Calculated properties

| compound | symmetry | system | theory | remark | result | experiment |
|---|---|---|---|---|---|---|
| ordered Sn₀.₂₅Si₀.₅Ge₀.₂₅ | P3m1 | - | LDA | - | atomic volume 23.2 Å^3/atom | - |
| TlI | Cmcm | Te_I center, 1 in 12 | r²SCAN+rVV10 | doubtful | total spin moment m_s of the cell 0.250 Bohr magnetons; highest spin magnetic moment among all atomic sites 0.093 Bohr magnetons | - |
| Lu2Si3N4O3 | P-421m | (100) surface, 3.8 Å film | MACE-MPA-0 (machine-learned potential) | - | E_surf 1.72 J/m2 | - |
| Al₃As₂Sb | P3m1 | Te_Sb center, 1 in 4 | PBEsol | - | a 4.144 Å; unit-cell parameter c 10.08 Å; avg. dopant–NN distance (4 neighbors) 2.704 Å; relative variation of the volume per atom 0.309 % | - |
| vacancy-ordered double perovskite Rb₂WCl₆ | - | Wᵢ[0] center, 36-atom cell | LDA | doubtful: the average over energy may be far from the value at the Fermi level itself, and can even change the other way | density of states within about 0.4 eV of the Fermi energy 0.714 states/eV per atom | - |
| alpha-Bi₂O₃ | P2₁/c | (010)-oriented surface, 12.1 Å film | rSCAN | - | electron affinity (EA) 2.79 eV | - |
| CoFe | Cmme | (110)-oriented surface, 9.1 Å film | PBEsol | - | magnetic moment 2.10 Bohr magnetons per atom | - |
| α-Na₂MgPb | - | - | PBE | - | atomic volume 29.5 Å^3/atom | volume 28.75 Å³/atom (293 K, diffraction) |
| YRu₂P₂ | I4/mmm | - | AM05 | - | calculated band gap 0.00 eV | - |
| Hg₃STe₂ | P3m1 | (11-20)-oriented surface, 8.9 Å film | PBEsol | doubtful: the cells may differ in a second way, such as a distortion that only some of them made, so their differences needn't come from the stated change | electron affinity (EA) 4.42 eV | - |
| ZnHgSeTe | R3m | - | Stillinger-Weber (force field) | - | atomic volume 27.7 Å^3/atom | - |
| Fe2Ni | P-3m1 | - | PBEsol | - | atomic volume 11.0 Å^3/atom | - |
| δ-GaSe | P63mc | - | r²SCAN+D3(BJ) | - | a 3.755 Å; unit-cell parameter c 32.06 Å; mass density 5.045 g/cc; mean nearest-neighbour distance 2.444 Å; average spacing between adjacent layers 8.015 Å | a = 3.755, c = 31.99 Å (δ, single crystal, X-ray diffraction); GaSe (hexagonal): density 5.03 g/cm³ (300 K) |
| ordered In₀.₅Al₀.₅Sb | R3m | Ge_Sb center (next to 3 Al and 1 In), 1 in 14 | PBEsol | - | substitution energy E_sub 0.72 eV | - |
| ordered Hf₀.₅Ti₀.₅S₃ | Pm | 2D form, 1 layer | PBE+D3(BJ) | - | formation enthalpy -1.19 eV per atom | - |
| matlockite PbFCl | - | In_Pb center, under -1.5% of biaxial strain in the (001) plane, 25% In | mBJ | - | total spin moment m_s of the cell 1 Bohr magnetons; highest spin magnetic moment among all atomic sites 0.619 Bohr magnetons | - |
| ZrTiN2 | R-3m | Hf substituting for Ti, 12.5% Hf | PBE | - | a 3.150 Å; unit-cell parameter c 30.79 Å; avg. dopant–NN distance (6 neighbors) 2.214 Å; relative variation of the volume per atom 1.413 % | - |
| Cu | - | (311)-oriented surface, 14.0 Å film | EAM (force field) | - | E_surf 1.41 J/m2 | Cu (Fm-3m): mean surface energy 1.67 J/m² (solid-vapour, used for boundary data at 1065 C) |
| ordered Si₀.₂₅Ge₀.₇₅O₂ | P-4m2 | - | MACE-MPA-0 (machine-learned potential) | doubtful: the cell and its end members may not have kept one structure | energy relative to the composition-weighted average of SiO₂ and GeO₂ in their Fd-3m forms 3.893 meV per atom | - |
| ordered Cd₀.₂Zn₀.₈S₀.₈Te₀.₁Se₀.₁ | Pm | - | LDA | doubtful: it includes the strain energy of another functional's geometry | formation enthalpy -0.76 eV per atom | - |
| TaWMo | - | (100) film, about 8 Å thick (on the ordered crystal's own axes), with Ti for the outermost Mo | LDA | - | electron work function 3.33 eV | - |
| ordered W₀.₇₅Mo₀.₂₅ | Cmmm | - | PBE | - | density of states within about 0.4 eV of the Fermi energy 0.521 states/eV per atom | - |
| hcp Sr | P63/mmc | (10-10) surface, 3.6 Å film | PET-OMat-S (machine-learned potential) | - | E_surf 0.36 J/m2 | - |
| Na₃Li₃Cl₄I₂ | P2/m | (110)-oriented surface, 6.9 Å film | PBEsol | - | IP 6.12 eV | - |